DFT results

Q: What does PBE0@PBE give for In2GaP3 [Cm] (-1% biaxial strain in the (001) plane)?
A: The computed energy band gap is 2.35 eV.

Task: estimate the r²SCAN result for Cu2 Hg1 Si1 Te4 [I-42m, no. 121] (at a pressure of 4 GPa).
Answer: computed energy band gap 0.42 eV

Task: estimate the HSE06 result for 1T-hafnium diselenide (+1% biaxial strain in (0001), no Poisson relaxation).
Answer: computed energy band gap 0.97 eV
Measurements on unstrained HfSe2 (P-3m1) find a band gap of 1.0 eV (295 K, scanning tunnelling spectroscopy).

Q: What does HSE06+SOC give for zinc-blende ZnSe [F-43m]?
A: The computed energy band gap is 2.13 eV.
Experimentally, it has a band gap of 2.7 eV (bulk).

Q: What does LDA give for N3 Nb1 Ta2 [P-6, no. 174] (biaxial ε∥ = +0.5%, (10-10) plane)?
A: The computed energy band gap is 0.00 eV.

Q: What does r²SCAN give for Se1 Te5 Zn6 [Cmmm, no. 65]?
A: The computed energy band gap is 0.00 eV.

Task: estimate the GW (G0W0@PBE) result for half-Heusler titanium cobalt antimonide (ε_[110] = -1.2%, uniaxial).
Answer: computed energy band gap 1.38 eV

Q: What does HSEsol give for a free-standing 2D crystal of germanium carbide (GeC) (uniaxial ε = +0.8% along the shortest lattice translation)?
A: The computed energy band gap is 2.83 eV.

Task: estimate the LDA result for Bi2 Ni2 Sr1 Ti1 [R3m, no. 160] (biaxial ε∥ = -0.8%, (0001) plane).
Answer: computed energy band gap 0.00 eV

Q: What does LDA (VWN) give for boron phosphide (BP) [P-6m2, no. 187] (biaxial ε∥ = -1%, (0001) plane) (remark: doubtful: the k-points may have missed a band edge, or a crossing of bands)?
A: The computed energy band gap is 0.54 eV.
When unstrained BP (F-43m) is measured, the band gap is 2.1 eV (indirect).

Task: estimate the HSE06@PBE result for Ge2 N4 Si1 [Cc, no. 9] (biaxial ε∥ = -1.2%, (001) plane).
Answer: computed energy band gap 4.31 eV

Q: What does SCAN give for CdPbBi2 [P-4m2] (at 2 GPa)?
A: The computed energy band gap is 0.00 eV.